DFT results

1. InAlSe2 in Cm: PBE+D3(BJ) hole effective mass (harmonic mean over directions) 0.337 mₑ
2. Bi2O2Se in I4/mmm, No. 139, P = 3 GPa: PBE a 3.889 Å, lattice constant c 12.19 Å, theoretical density 9.526 g/cc, mean NN distance 2.515 Å, minimum first-shell distance around Se 3.271 Å, longest Se–X distance (X = first-shell neighbor) 3.889 Å [experiment: Bi2O2Se (I4/mmm) at ambient pressure: a = 3.891, c = 12.213 Å (diffraction)]
3. AgLi3 in Fm-3m, No. 225: LDA softest optical mode frequency at q = 0 (negative if unstable) 185.5 1/cm
4. NbTaAg2O6 in R3, No. 146: LDA (remark: doubtful: it includes the strain energy of another functional's geometry) E_f -2.27 eV per atom
5. Ti2PbSrO6 in Pmm2, No. 25: WC (remark: doubtful) CBM effective mass 0.66 mₑ
6. Re2MoO9 in P4/mmm: r2SCAN (remark: doubtful: it includes the strain energy of another functional's geometry) E_f -1.80 eV per atom
7. CoLi2GeO4 in P2/m, No. 10, [010] axis strained uniaxially by -1%: PBE highest spin magnetic moment among all atomic sites 2.538 μB, strain energy per atom 0.865 meV atom⁻¹, σ (uniaxial, tension positive) -2.772 GPa
8. rhombohedral AlLaO3, +3% (11-20) biaxial strain: CHGNet 0.3.0+D3(BJ) (machine-learned potential) strain energy per atom 19.40 meV atom⁻¹, average in-plane stress (σ_xx + σ_yy)/2 (tensile > 0) 9.195 GPa
9. AgTi in P4/nmm, No. 129, at the lattice parameters of TiCu: LDA computed bandgap 0.00 eV
10. Zn2SnCdO4 in Imm2, No. 44: PBEsol+D3 computed bandgap 0.00 eV
11. Sn2ZrHfSe8, nanosheet, at the lattice parameters of HfZrSn2S8: r2SCAN mean NN distance 2.642 Å, vertical distance between the top and bottom atoms 3.444 Å, ⟨d_NN⟩ (Se site, 3-fold coordination) 2.671 Å
12. CdSn5O6 in Pmm2, -3% biaxial strain in the (001) plane: PBE+D3(BJ) a 3.732 Å, cell parameter along the b axis 11.09 Å, lattice constant c 4.736 Å, theoretical density 6.794 g/cc, mean NN distance 2.164 Å, minimum first-shell distance around O 2.125 Å
13. Bi2S3, sheet, +1% biaxial strain in its plane: PET-OMat-S (machine-learned potential) softest optical mode frequency at q = 0 (negative if unstable) 38.17 1/cm
14. MoTa5C3N3 in Imm2, No. 44: PET-OMat-S (machine-learned potential) average volume per atom 11.7 Å^3/atom
15. In2Sc2YN5 in Imm2, No. 44, -1% (001) biaxial strain: r2SCAN longest Sc–X distance (X = first-shell neighbor) 2.318 Å, ε_zz (z normal to the (001) plane) 0.573 %
16. Al3In2PSb4 in R3m, No. 160, at the lattice parameters of In2Ga3PSb4: rSCAN (remark: doubtful) density of states N(E) averaged over approximately E_F ± 0.2 eV 0.019 states/eV per atom
17. InBiSb2Te6, nanosheet: LDA E_f -0.12 eV per atom
18. ceria (CeO2) in Fm-3m, No. 225: PBE bulk modulus 174 GPa [experiment: bulk modulus = 230 GPa (cerianite, powder, isothermal, K' assumed 4, diamond anvil cell XRD)]
19. low-temperature 4H-MnSrO3: HSE03 (remark: not the ground state) highest spin magnetic moment among all atomic sites 2.910 μB [experiment: ordered moment = 2.27 μB (4-layer polytype, for Mn, neutron powder diffraction)]
20. TiZr2HfO8 in Pm, No. 6, [100] axis strained uniaxially by +3.6%: PET-MAD-S 1.6 (machine-learned potential) strain energy per atom 3.517 meV atom⁻¹, σ (uniaxial, tension positive) 1.805 GPa
21. IrCo5MoW in Amm2, No. 38: PBEsol density of states N(E) averaged over approximately E_F ± 0.2 eV 0.811 states/eV per atom, spin polarisation of the electronic states near the Fermi level 2.11 %, highest spin magnetic moment among all atomic sites 0.514 μB
22. OsIrLi2O6 in R-3, No. 148, -3% (0001) biaxial strain: SevenNet-0 (machine-learned potential) strain energy per atom 8.954 meV atom⁻¹, average in-plane stress (σ_xx + σ_yy)/2 (tensile > 0) -4.816 GPa
23. tetragonal HfO2: r2SCAN ε_s 126.0 [experiment: HfO2 (phase not stated): static permittivity = 24]
24. Ga2HgSr2O6 in R-3m, No. 166: MACE-MPA-0 (machine-learned potential) softest optical mode frequency at q = 0 (negative if unstable) -183.9 1/cm
25. Al4WTi in Amm2, No. 38: r2SCAN density of states N(E) averaged over approximately E_F ± 0.2 eV 0.384 states/eV per atom
26. CuVOTe in P4/nmm: PBEsol net spin moment 0.52 μ_B/atom
27. LaMnFe in Imma: MACE-MPA-0 (machine-learned potential) (remark: without LO-TO splitting) top zone-centre optical mode 176 1/cm
28. Hf2PbSrO6 in Fm-3m, No. 225: PBEsol (remark: without LO-TO splitting) top zone-centre optical mode 866 1/cm
29. SnCdGe2O7 in C2, No. 5, -1.6% (001) biaxial strain: r2SCAN CBM effective mass 0.27 mₑ
30. NiCrCdO4 in Cmcm, No. 63: r2SCAN net spin moment 0.57 μ_B/atom
31. InGaN2 in P3m1: PBEsol (remark: without LO-TO splitting) top zone-centre optical mode 646 1/cm
32. rutile GeO2, initial structure: rutile: PBE computed bandgap 1.65 eV [experiment: band gap = 4.68 eV (rutile)]